Computed values

Within r2SCAN+D4, C15 LuFe$_2$ is found to have a local spin moment on Lu of 0.46 Bohr magnetons and a local spin moment on Fe of 2.49 Bohr magnetons. In experiments on LuFe2 (Fd-3m), the ordered moment is 1.67 μB (for Fe, polarized neutron scattering). Within BEEF-vdW, hcp Lu is found to have a local spin moment on Lu of 0.00 Bohr magnetons. Within HSE06+D3, LuCo$_3$ [No. 166] is found to have a local spin moment on Lu of 0.34 Bohr magnetons and a local spin moment on Co of 2.05 Bohr magnetons.